Simulation summary

- PtNiGeSi [Pm, No. 6], -2% biaxial strain in the (100) plane: GGA-PBEsol average volume per atom 13.7 Å³ per atom
- copper (Cu) [Fm$\bar{3}$m, No. 225]: r²SCAN average volume per atom 11.6 Å³ per atom [expt.: volume 11.79 Å³/atom (293 K, diffraction)]
- L12 LaPb$_{3}$ [Pm$\bar{3}$m, No. 221], -1% biaxial strain in the (001) plane: r2SCAN+SOC average volume per atom 30.0 Å³ per atom [expt.: unstrained LaPb3 (Pm-3m): volume 30.16 Å³/atom (diffraction)]
- SnSi6C7 [R3m], +2% biaxial strain in the (0001) plane: GGA-PBEsol average volume per atom 11.5 Å³ per atom
- CaMgCuS$_{3}$ [P$\bar{6}$2m, No. 189]: PET-MAD-S 1.6 (machine-learned potential) average volume per atom 20.7 Å³ per atom
- TiSiO4 [F-43m]: GGA-PBE average volume per atom 20.9 Å³ per atom
- ZrVCN [P4/mmm]: MACE-MPA-0 (machine-learned potential) average volume per atom 10.8 Å³ per atom
- In$_{3}$Ga$_{2}$AlAsN$_{5}$ [P3m1, No. 156], at 4 GPa: PET-OMAD-S+D3(BJ) (machine-learned potential) average volume per atom 14.2 Å³ per atom
- HfTi$_{3}$O$_{8}$ [C2/m, No. 12], -2% biaxial strain in the (100) plane: GFN1-xTB (tight binding) average volume per atom 9.5 Å³ per atom
- SiSn [Pm$\bar{3}$m, No. 221]: GFN1-xTB (tight binding) average volume per atom 17.2 Å³ per atom
- FeZrF$_{6}$ [Fm$\bar{3}$m, No. 225]: PET-OMat-S (machine-learned potential) average volume per atom 17.4 Å³ per atom
- Re3S4Cl [P-1], -1.5% biaxial strain in the (001) plane: PET-OMAD-S+D3(BJ) (machine-learned potential) average volume per atom 18.4 Å³ per atom
- In$_{2}$GaAlO$_{6}$ [Cm, No. 8], -0.5% biaxial strain in the (100) plane: MACE-MPA-0+D3(BJ) (machine-learned potential) average volume per atom 11.7 Å³ per atom
- GaBNP [P-6m2]: DFT-LDA average volume per atom 14.4 Å³ per atom
- Ag$_{2}$GaBC$_{2}$ [P$\bar{6}$m2, No. 187]: GGA-PBEsol average volume per atom 12.3 Å³ per atom
- ScNbO4 [Cmmm]: SCAN average volume per atom 11.8 Å³ per atom
- SiMo$_{4}$Ge$_{7}$ [Pm, No. 6]: GGA-PBE average volume per atom 15.9 Å³ per atom
- TaGeSi [Cm, No. 8]: MACE-MPA-0 (machine-learned potential) average volume per atom 15.6 Å³ per atom
- cubic strontium zirconium trioxide [Pm$\bar{3}$m, No. 221]: GGA-PBEsol average volume per atom 14.1 Å³ per atom [expt.: SrZrO3 (Pnma): volume 13.79 Å³/atom (diffraction)]
- HfTa$_{2}$Fe [P4/mmm, No. 123]: SevenNet-l3i5 (machine-learned potential) average volume per atom 17.4 Å³ per atom
- In3GaP4 [R3m]: r²SCAN average volume per atom 24.3 Å³ per atom
- CdSnSi2O6 [C2/c], -1.2% biaxial strain in the (001) plane: r²SCAN average volume per atom 12.6 Å³ per atom
- GeBiSbS4 [I-4m2]: PET-OMAD-S (machine-learned potential) average volume per atom 23.2 Å³ per atom
- HfZr [P-6m2]: SevenNet-l3i5 (machine-learned potential) average volume per atom 23.0 Å³ per atom
- NiAu$_{2}$InSn [P3m1, No. 156]: GGA-PBE average volume per atom 20.6 Å³ per atom
- Cd$_{2}$Zn$_{6}$S$_{5}$Se$_{3}$ [P3m1, No. 156], +1.5% biaxial strain in the (11-20) plane: MACE-MPA-0 (machine-learned potential) average volume per atom 23.3 Å³ per atom
- rock-salt lead monoselenide: MACE-MPA-0 (machine-learned potential) average volume per atom 30.2 Å³ per atom [expt.: volume 28.71 Å³/atom (diffraction)]
- BaAl$_{2}$TiO$_{6}$ [I$\bar{4}$2m, No. 121]: PBEsol+U average volume per atom 10.6 Å³ per atom
- Sr$_{2}$BN$_{2}$Br [R$\bar{3}$m, No. 166]: GGA-PBE average volume per atom 22.2 Å³ per atom
- SrCd$_{2}$PSb [P3m1, No. 156]: DFT-LDA average volume per atom 25.1 Å³ per atom
- Os$_{4}$GeSi$_{3}$ [R3, No. 146], +1.5% biaxial strain in the (11-20) plane: MACE-MPA-0 (machine-learned potential) average volume per atom 14.3 Å³ per atom
- rock-salt lithium chloride, -2% biaxial strain in the (001) plane: GGA-PBE average volume per atom 16.7 Å³ per atom [expt.: unstrained LiCl (Fm-3m): volume 17.00 Å³/atom (diffraction)]